Computed values

Compound, Space group, Case, Method, Result, experimental value
LuInV2O8, I-4, -, DFT-r2SCAN, volume 11.1 Å^3/atom, -
Zn4YCd, "P6/mmm, #191", -, DFT-HSE06, K0 67 GPa, -
Ba2AgCu, R3m, -2% biaxial strain in the (11-20) plane, DFT-HSE06, volume 39.1 Å^3/atom, -
rock-salt InN, -, -, PET-OMAD-S (machine-learned potential), volume 12.6 Å^3/atom, InN (P63mc): volume = 15.39 Å³/atom (diffraction)